Calculated properties

## VHfS₃Te (P3m1, no. 156)
HSE06 results
calculated band gap: 0.00 eV

## RuSb (Pnma), +2.4% biaxial strain in the (010) plane
vdW-DF2 results
volume: 21.3 Å³ per atom
measured: unstrained RuSb (Pnma): volume = 18.15 Å³/atom (diffraction)

## CoSc₂Mg (P4/mmm, no. 123)
mBEEF results
formation energy: -0.30 eV per atom

## Ni₄BPb (P4/mmm, no. 123)
PBEsol results
bulk modulus: 160 GPa

## ordered WS₁.₅Se₀.₅ (R3m, no. 160)
r2SCAN+D3(BJ) results
formation energy: -0.89 eV per atom

## CuYS₂ (C2/m, no. 12)
PBEsol results
hole mass (harmonic mean over directions): 0.513 m_e
shear modulus (Hill average): 34.02 GPa
Young's modulus (Hill average): 88.23 GPa
Poisson's ratio (Hill average): 0.297
longitudinal speed of sound in a polycrystal: 5.081 km/s

## K₂LuCeF₈ (P4/mmm, no. 123)
SevenNet-0 (machine-learned potential) results
remark: without LO-TO splitting
highest zone-center phonon frequency: 418 cm⁻¹

## Ga₂Ir₂Fe₂TiZr (I4̄, no. 82)
PET-OMat-S (machine-learned potential) results
volume: 14.3 Å³ per atom